Benchmark for CsBiSiS4 (P21/c)

Volume
- calculated, r2SCAN+rVV10: 27.9 Å³/atom
- calculated, DFT-r2SCAN: 29.21 Å³/atom
- lab: 27.98 Å³/atom (153 K, diffraction)

Density
- calculated, r2SCAN+rVV10: 4.24 g/cm³
- calculated, DFT-r2SCAN: 4.05 g/cm³
- lab: 4.225 g/cm³ (monoclinic, 153 K, from X-ray cell)